First-principles data

With MACE-MPA-0 (machine-learned potential), we obtain for ruthenium manganese oxide (RuMn3O8) [#6] (remark: not the ground state) a Hill-averaged shear modulus GH of 44.15 GPa and an E_Hill of 113.6 GPa.
With MACE-MPA-0 (machine-learned potential), we obtain for Mo [P63/mmc] a cell volume per atom of 16.2 Å³/atom. Measurements on Mo (Im-3m) find a volume of 15.58 Å³/atom (diffraction).
Calculations on Ti8CN3 [C222] (at 8 GPa) with GGA-PBEsol yield a unit cell dimension a of 5.778 Å, a unit-cell parameter b of 8.635 Å, a unit-cell edge length c of 5.780 Å, a crystallographic density Dx of 5.032 g/cm³, a mean distance to the closest neighbouring atom of 2.025 Å and a shortest center-to-vertex distance in the C coordination polyhedron of 2.040 Å.
Calculations on gallium aluminum nitride (Ga5AlN6) [#146] ((0001) in-plane biaxial strain of -2.4%) with GGA-PBEsol yield a cell volume per atom of 10.8 Å³/atom.